PBEsol run on Pb4GeS2Se3 (R3m) finished: mean atomic volume = 25.9 Å^3/atom
PBEsol run on Ba2NbMoO6 (Fm-3m), at 20 GPa (remark: not the ground state) finished: mean atomic volume = 12.1 Å^3/atom
PBEsol+SOC run on Sr2FeAsO6 (I4/m), spins ferromagnetic (remark: doubtful: the gap is so narrow that the bands may be inverted) finished: hole effective mass (harmonic mean over directions) = 0.930 m0
EAM (force field) run on Ag5Cu3 (I4mm), uniaxially strained by -3% along [100] finished: mean atomic volume = 15.1 Å^3/atom
GFN1-xTB (tight binding) run on open-framework Si (Si24) (Cmcm), +0.8% uniaxial strain along [001] finished: mean atomic volume = 23.8 Å^3/atom; vs experiment: unstrained Si (Fd-3m): volume = 20.02 Å³/atom (298 K, diffraction)
r2SCAN run on Mn3CuAl4 (Pmmm), (001) biaxial strain, ε = -1.2% finished: total magnetic moment per atom = 0.91 μB/atom
r2SCAN run on MgCd2Hg2Se5 (C222_1) finished: calculated band-gap energy = 0.62 eV
PBEsol run on RhPb2 (Fddd) finished: N(E) within ~0.4 eV of EF = 0.581 states/eV per atom
PBEsol run on Y2Cu2Te (P-6m2) finished: mean atomic volume = 22.4 Å^3/atom
PBEsol run on Hg3SnSe2Te2 (P4mm) finished: formation energy = -0.17 eV per atom
r2SCAN run on Zr6FeCd5 (Immm), at 6 GPa finished: cell parameter a = 4.781 angstrom, b-axis length = 6.950 angstrom, lattice parameter c = 14.15 angstrom, calculated density = 8.229 g cm⁻³, ⟨dNN⟩ = 2.811 angstrom, shortest center-to-vertex distance in the Zr coordination polyhedron = 2.657 angstrom
PBEsol run on TiMnO3 (R3c), at 2.5 GPa finished: total magnetic moment per atom = 0.00 μB/atom
MACE-MPA-0 (machine-learned potential) run on TaPt2Ni (I4/mmm) finished: mean atomic volume = 14.8 Å^3/atom
r2SCAN run on MgHf3N4 (I4/mmm) finished: cell parameter a = 4.464 angstrom, lattice parameter c = 8.975 angstrom, calculated density = 11.44 g cm⁻³, ⟨dNN⟩ = 2.227 angstrom, shortest center-to-vertex distance in the Mg coordination polyhedron = 2.218 angstrom, largest Mg–ligand distance in the first coordination shell = 2.232 angstrom
SCAN run on Mg2ZrPbO6 (R3) finished: mean atomic volume = 11.7 Å^3/atom
PBEsol run on Ti3N2O (C2/m), same cell size and shape as Ti3C2O finished: N(E) within ~0.4 eV of EF = 0.455 states/eV per atom, Hill shear modulus = 138.5 GPa, E_Hill = 344.9 GPa, Voigt-Reuss-Hill Poisson ratio ν_VRH = 0.245, longitudinal sound speed in the polycrystalline material = 8.792 km/s, speed of sound (shear waves, polycrystal) = 5.112 km/s
PBEsol run on inverse Heusler Mn2CoSi finished: C12 = 209.2 GPa, C44 = 167.3 GPa, largest local spin magnetic moment μ_spin = 2.478 Bohr magnetons, Voigt-Reuss-Hill Poisson ratio ν_VRH = 0.309, longitudinal sound speed in the polycrystalline material = 7.134 km/s, speed of sound (shear waves, polycrystal) = 3.749 km/s
r2SCAN run on TaCo6Ti5 (Cmmm) finished: N(E) within ~0.4 eV of EF = 0.681 states/eV per atom, spin polarization near the Fermi level = 68.40 %, largest local spin magnetic moment μ_spin = 1.421 Bohr magnetons
MS-PBEl run on ordered PbS0.25Se0.75 (R-3m) finished: calculated band-gap energy = 0.53 eV
HSE06+D3(BJ) run on HfZrMoS6 (P312) finished: calculated band-gap energy = 0.00 eV
PBEsol run on Zn4Te2SSe (Cm) finished: hole effective mass (harmonic mean over directions) = 0.255 m0
PET-MAD-S 1.6 (machine-learned potential) run on NiAs-type BaO (P63/mmc), -1% biaxial strain in the (10-10) plane finished: ΔE vs. the undeformed cell = 1.459 meV per atom, mean biaxial stress (tension positive) = -1.179 GPa
MACE-MPA-0 (machine-learned potential) run on ordered Co2Si0.5Ge0.5 (Pmc2_1) finished: mean atomic volume = 11.1 Å^3/atom
mBEEF run on Y3Ga2PbGe (Cm) finished: N(E) within ~0.2 eV of EF = 0.562 states/eV per atom
r2SCAN+rVV10 run on WMo3S4Te4 (P-6m2) (remark: doubtful: it includes the strain energy of another functional's geometry) finished: formation energy = -0.57 eV per atom
HSE06 run on Lu3ZnN (P4/mmm) finished: calculated band-gap energy = 0.00 eV
PET-OMat-S (machine-learned potential) run on Ni3Au3Sn2 (Pm), +0.8% biaxial strain in the (001) plane finished: mean atomic volume = 16.3 Å^3/atom
PET-MAD-S 1.6 (machine-learned potential) run on Ag2ScAlS2Te2 (C2) (remark: without LO-TO splitting) finished: highest-frequency Γ mode without LO–TO splitting = 393 cm⁻¹
PBEsol run on Zr27O49 (P3m1), (11-20) biaxial strain, ε = +1.6% finished: mean atomic volume = 11.6 Å^3/atom
HSE06 run on LaLuNi4Ga2 (P-6m2) (remark: without LO-TO splitting) finished: highest-frequency Γ mode without LO–TO splitting = 237 cm⁻¹
PBEsol run on Fe4SnC2Se (P-6m2) finished: formation energy = 0.09 eV per atom
LDA run on Ta4VW (C2/m), [010]–[001] shear strain: +0.75% finished: calculated band-gap energy = 0.00 eV